First-principles data

AM05 gives Y2Sc2InN5 (R3m) a volume of 12.8 Å³ per atom. r²SCAN gives thiospinel CuTi2S4 a volume of 17.7 Å³ per atom. As measured, it has a volume of 17.89 Å³/atom (293 K, diffraction). PET-MAD-S 1.6 (machine-learned potential) predicts that platinum monosilicide (F-43m) (at 12 GPa) has a volume of 18.1 Å³ per atom. Measurements on PtSi (Pnma) at ambient pressure find a volume of 14.95 Å³/atom (diffraction). PBEsol predicts that cubic perovskite lead(II) titanate (started as Pm-3m) has a volume of 12.1 Å³ per atom. As measured, PbTiO3 (P4mm) has a volume of 12.66 Å³/atom (90 K, diffraction). PBE+D3(BJ) gives NbWS3Se (P3m1) (-2.4% biaxial strain in the (0001) plane) a volume of 17.8 Å³ per atom. PBEsol gives CoFe (Amm2) (-1.2% biaxial strain in the (100) plane) a volume of 10.7 Å³ per atom. As measured, unstrained CoFe (Pm-3m) has a volume of 11.66 Å³/atom (diffraction). GFN1-xTB (tight binding) gives ordered Ge0.625Si0.375 (P3m1) (-0.8% uniaxial strain along [11-20]) a volume of 23.2 Å³ per atom. rev-vdW-DF2 gives 1T-platinum(IV) selenide (-3% biaxial strain in the (0001) plane) a volume of 21.2 Å³ per atom. As measured, unstrained PtSe2 (P-3m1) has a volume of 20.18 Å³/atom (diffraction). RPBE gives strontium monoxide (P63/mmc) (started as P63/mmc) a volume of 18.1 Å³ per atom. Experiment gives SrO (Fm-3m) a volume of 17.18 Å³/atom (diffraction). LDA gives Fe3CoMnNi (P4mm) a volume of 9.9 Å³ per atom. PBE predicts that Cs2AuInBr6 (Fm-3m) has a volume of 34.9 Å³ per atom. rev-vdW-DF2 gives SnZnO2 (Pm) a volume of 18.8 Å³ per atom. LDA predicts that ZrTi2N3 (I4/mmm) has a volume of 10.1 Å³ per atom. PBE gives manganous sulfate (Cmcm) (+0.8% uniaxial strain along [010]) a volume of 12.6 Å³ per atom. When unstrained MnSO4 (Cmcm) is measured, the volume is 12.09 Å³/atom (diffraction). PBEsol predicts that C11b Hf2Cu has a volume of 18.2 Å³ per atom. In the lab, it shows a volume of 18.64 Å³/atom (diffraction). r²SCAN predicts that divanadium pentoxide (I4/mmm) (at 10 GPa) has a volume of 14.3 Å³ per atom. Measurements on V2O5 (Pmmn) at ambient pressure find a volume of 12.91 Å³/atom (diffraction).